DFT results

[r2SCAN-L] Cd2Sn2PbTe5 [#107]: theoretical band gap = 0.0 eV
[DFT (r2SCAN)] ilmenite nickel titanate (remark: doubtful): mean electron mass = 2.01 electron masses
[SCAN] Li2Na2TlRb3Te4 [#42] (remark: doubtful: it includes the strain energy of another functional's geometry): energy of formation = -1.0 eV per atom
[MACE-MPA-0 (machine-learned potential)] SnIr [#166]: energy of formation = 0.1 eV per atom
[DFT (r2SCAN)] Pd5Ir3 [#123]: lattice constant a = 2.744 Å, lattice constant c = 15.57 Å, density = 15.70 g/cm³, mean distance to the nearest neighbour = 2.728 Å, shortest distance from Pd to another atom = 2.724 Å
[DD-r2SCANH] hexagonal β-CuCNS, sheared by +2.25% between the [0001] and [11-20] axes: theoretical band gap = 4.1 eV [experimental value: unstrained CuCNS (P63mc): band gap = 3.6 eV]
[SOGGA] NiSr3N2O [#123], in the Ba3NiN2O lattice: theoretical band gap = 0.0 eV
[OFR2] Mo5Ti3 [#123]: density of states within about 0.2 eV of the Fermi level = 1.119 states/eV per atom
[PET-OMat-S (machine-learned potential)] AlB4NP4 [#160], external pressure of 5 GPa: volume = 11 Å³ per atom
[DFT-PBEsol] Cu4BaAs2 [#166]: theoretical band gap = 0.0 eV
[DFT-PBEsol] Co4IrZr [#216]: energy of formation = -0.3 eV per atom
[DFT (r2SCAN)] BiTi2AlO6 [#107]: density of states within about 0.2 eV of the Fermi level = 0.222 states/eV per atom, spin polarisation near the Fermi level = 79.51 %, largest spin moment on one atom = 0.835 μB
[hybrid DFT (HSE06)] BeZnSi2As4 [P1]: theoretical band gap = 1.7 eV
[DFT-PBEsol] AuPt3As8 [#148]: volume = 18 Å³ per atom
[DFT (r2SCAN)] Al3Pt4MgCa2 [#115] (remark: doubtful): lattice constant a = 4.198 Å, lattice constant c = 10.73 Å
[rSCAN] InCo2Mn [#225]: energy of formation = 0.0 eV per atom
[rSCAN] NbCo4Ga3 [I4/mmm]: net moment = 0.3 μB per atom
[PET-OMat-S (machine-learned potential)] hcp nickel, under uniaxial strain of +1.5% in the [0001] direction: volume = 11 Å³ per atom [experimental value: unstrained Ni (Fm-3m): volume = 10.94 Å³/atom (293 K, diffraction)]
[PET-OMat-S (machine-learned potential)] beta′-CdAg, +1.5% equibiaxial strain in (001): energy relative to the unstrained cell = 0.494 meV/atom, mean in-plane stress, positive in tension = 0.299 GPa
[N12] MnGe4Se5 [I4] (remark: not the ground state): volume = 22 Å³ per atom
[DFT (r2SCAN)] VNi2Al [P4/mmm], -1% biaxial strain in the (001) plane: lattice constant a = 2.623 Å, lattice constant c = 6.767 Å, density = 6.965 g/cm³, mean distance to the nearest neighbour = 2.487 Å, shortest distance from Al to its first shell of neighbours = 2.462 Å, longest distance from Al to its first shell of neighbours = 2.623 Å
[hybrid DFT (HSE06)] tungsten phosphide [#194]: theoretical band gap = 0.0 eV [experimental value: WP (B31, Pnma): band gap = 0 eV (a metal, no gap)]
[DFT-PBEsol] manganese aluminum [#221], parallel spin alignment: volume = 12 Å³ per atom
[DFT (r2SCAN)] PdSc2Si2 [#12], under uniaxial strain of -1.2% in the [001] direction (remark: doubtful: the average over energy may be far from the value at the Fermi level itself, and can even change the other way): density of states within about 0.2 eV of the Fermi level = 0.666 states/eV per atom
[DFT-PBEsol] Fe6HfGe6 [#191], -2.4% equibiaxial strain in (10-10): density of states within about 0.4 eV of the Fermi level = 0.930 states/eV per atom, spin polarisation near the Fermi level = -42.66 %, largest spin moment on one atom = 1.283 μB, mean in-plane stress, positive in tension = -8.008 GPa [experimental value: unstrained Fe6HfGe6 (P6/mmm): ordered moment = 1.9 μB (for Fe, powder neutron diffraction at low temperature)]
[MS2] Au2Ta2C [#166]: energy of formation = -0.3 eV per atom
[DFT-PBEsol] In2CuNaSe2Te2 [#5]: volume = 30 Å³ per atom
[r2SCAN+D3(BJ)] lithium metaarsenite [#129]: volume = 11 Å³ per atom
[hybrid DFT (HSE06)] Hf4VRuN4 [Cm]: theoretical band gap = 0.0 eV
[DFT (r2SCAN)] tin selenide [#194]: volume = 28 Å³ per atom [experimental value: SnSe (Fm-3m): volume = 27.27 Å³/atom (diffraction)]
[PBEsol+DMFT] Zr2TiC2 [#71]: largest lasting moment of a d shell in the paramagnet = 0.090 μB, largest instantaneous moment of a d shell = 1.535 μB, mass enhancement of the quasiparticles = 1.074
[DFT (r2SCAN)] ordered In0.25Ga0.75Sb0.5As0.5 [#156]: energy of formation = -0.2 eV per atom